Computed values

Compound	Symmetry	experimental value	Theory	Heat of formation [eV per atom]
Mn3Rh13	Im-3m	-	r2SCAN meta-GGA	-0.2
Sc4Mg3Cu	P4/mmm	-	r2SCAN meta-GGA	-0.1
TiScB4	P6/mmm	-	r2SCAN meta-GGA	-1.0
Al5As3S3	Cm	-	r2SCAN+rVV10	-0.8
Zn4Si2O7(OH)2·H2O	Imm2	formation enthalpy = -3865 kJ/mol for Zn4Si2H4O10 (298.15 K, melt solution calorimetry)	r2SCAN meta-GGA	-1.9
Mg5Y4Sr	P4/mmm	-	r2SCAN meta-GGA	-0.1
PtFe3	Fm-3m	-	r2SCAN meta-GGA	-0.2
VTi6O12	R-3	-	r2SCAN meta-GGA	-3.2
C12H5N18	P-1	-	r2SCAN+rVV10	0.0
Sc5Si2Te2	Cmce	-	r2SCAN meta-GGA	-1.1
Ta5SeS	I4mm	-	vdW-DF-cx	-0.5
MoO3-II	P21/m	MoO3 (molybdite, Pnma): formation enthalpy = -745.2 kJ/mol (298 K)	r2SCAN+D4	-2.1
arsenic (As)	P6_3/mmc	As (yellow): formation enthalpy = 14.6 kJ/mol (relative to gray arsenic)	r2SCAN+D4	0.0
AgYTe2	P-42_1m	-	r2SCAN+rVV10	-1.1
PbGa3O6	R-3	-	r2SCAN meta-GGA	-1.5
TiHfN	Pmn2_1	-	r2SCAN meta-GGA	-1.4
Re3Rh	P63/mmc	-	r2SCAN meta-GGA	-0.2
seligmannite (CuPbAsS3)	-	-	r2SCAN+rVV10	-0.4
FeCr4Hf9	P6_3/mmc	-	r2SCAN meta-GGA	0.0
NbZrO4F	Pmma	-	HSE06 hybrid DFT	-3.2
GeSiO3	R-3	-	HSE06+D3	-2.2
PdNi4Hf	F-43m	-	r2SCAN meta-GGA	-0.4
SnPtMgLi	F-43m	-	r2SCAN+rVV10	-0.7
In4AsP3	Amm2	-	r2SCAN+rVV10	-0.3